Simulation summary

rVV10 run on Pb2ZnO2I2 (C2/m) finished: calculated smallest valence-to-conduction band gap at the same k-point = 2.408 eV
N12 run on PbSiO4 (Cmmm) finished: calculated smallest valence-to-conduction band gap at the same k-point = 0.280 eV
DFT-HSE06 run on MgZnSe2 (P-4m2), at 1 GPa finished: calculated smallest valence-to-conduction band gap at the same k-point = 2.995 eV
MS-B86bl run on 3C-AlN, +1.5% [001] uniaxial strain finished: calculated smallest valence-to-conduction band gap at the same k-point = 4.322 eV; vs observed: AlN (F-43m): smallest direct gap = 5.93 eV (film, spectroscopic ellipsometry)